Calculated properties

Bi$_2$O$_2$Se [I4/mmm]
functional: PBE+D4
calculated E$_g$: 0.50 eV

HfTa$_2$C$_3$ [I4/mmm]
functional: DFT (PBEsol)
calculated E$_g$: 0.00 eV

full-Heusler HfNi$_2$Sn
functional: MS2
calculated E$_g$: 0.00 eV
measured: band gap = 0 eV (Heusler, a metal, no gap)

C [R$\bar{3}$m], biaxial ε$_∥$ = -2%, (0001) plane
functional: GFN1-xTB (tight binding)
calculated E$_g$: 0.00 eV
measured: unstrained C (diamond II, Fd-3m): band gap = 5.47 eV

rock-salt BaS, biaxial ε$_∥$ = +1.5%, (111) plane
functional: GW (G₀W₀@PBE)
calculated E$_g$: 3.43 eV
measured: unstrained BaS (Fm-3m): band gap = 3.88 eV

NaInS2 [R-3m]
functional: optB88-vdW
calculated E$_g$: 1.70 eV
measured: band gap = 2.3 eV

griceite (LiF), biaxial ε$_∥$ = +0.5%, (111) plane
functional: SCAN
calculated E$_g$: 10.00 eV
measured: unstrained LiF (Fm-3m): band gap = 13.7 eV (single crystal, optical absorption)

cubic Mg$_2$Ge
functional: HSE06@PBE
calculated E$_g$: 0.53 eV
measured: band gap = 0.57 eV

AlBN2 [P3m1], -2.25% uniaxial strain along [1-100], other dimensions held
functional: GW (G₀W₀@PBE)
calculated E$_g$: 5.40 eV

sphalerite (ZnS), at p = 5 GPa
functional: GW (G₀W₀@PBE)
calculated E$_g$: 3.66 eV
measured: ZnS (sphalerite, F-43m) at ambient pressure: band gap = 3.6 eV (at Γ)

BaPt2 [Fd-3m]
functional: rev-vdW-DF2
calculated E$_g$: 0.00 eV

zinc-blende CdS [F-43m], -1.2% biaxial strain in the (001) plane
functional: PBEsol+D3
calculated E$_g$: 1.24 eV
measured: unstrained CdS (cubic, F-43m): band gap = 2.41 eV

NaNSiO [R3m]
functional: revPBE
calculated E$_g$: 0.43 eV

HgBeS2 [R3m]
functional: DFT (PBEsol)
calculated E$_g$: 0.83 eV

hcp Cd, biaxial ε$_∥$ = +1.5%, (10$\bar{1}$0) plane
functional: DFT (PBE)
calculated E$_g$: 0.00 eV
measured: unstrained Cd (P63/mmc): band gap = 0 eV (a metal, no gap)

zinc-blende GaAs, at p = 3 GPa
functional: PBE+D3
calculated E$_g$: 0.54 eV
measured: GaAs (F-43m) at ambient pressure: band gap = 1.4 eV (300 K)

HgCdTe2 [P-4m2]
functional: DFT (PBEsol)
calculated E$_g$: 0.00 eV

hexagonal diamond Si
functional: HSE06@PBE
calculated E$_g$: 0.96 eV
measured: band gap = 1.2 eV (4-layer polytype, optical transmission)

TaW$_2$ [P$\bar{3}$m1]
functional: DFT (r2SCAN)
calculated E$_g$: 0.00 eV

B1 YN
functional: RPBE
calculated E$_g$: 0.19 eV
measured: band gap = 1.5 eV

zinc-blende Si$_{0.5}$Ge$_{0.5}$, biaxial ε$_∥$ = -1.5%, (001) plane
functional: PBE0
calculated E$_g$: 1.57 eV
measured: Si0.5Ge0.5 (alloy, amorphous): optical gap = 1.43 eV (film, hydrogenated a-Si,Ge:H, about 50 at.% Ge, magnetron sputtered, Tauc plot)

Mg3Sb2 [C2/m]
functional: optB88-vdW
remark: doubtful: the gap is so narrow that the bands may be crossed or inverted
calculated E$_g$: 0.09 eV
measured: Mg3Sb2 (P-3m1): band gap = 0.82 eV (0 K)

3C-SiC [F$\bar{4}$3m], biaxial ε$_∥$ = -2.4%, (001) plane
functional: DFT (PBEsol)
calculated E$_g$: 0.99 eV
measured: unstrained SiC (3C, F-43m): band gap = 2.3 eV (indirect)

InAl$_2$P$_3$ [P3m1]
functional: HSE06@PBE
calculated E$_g$: 1.96 eV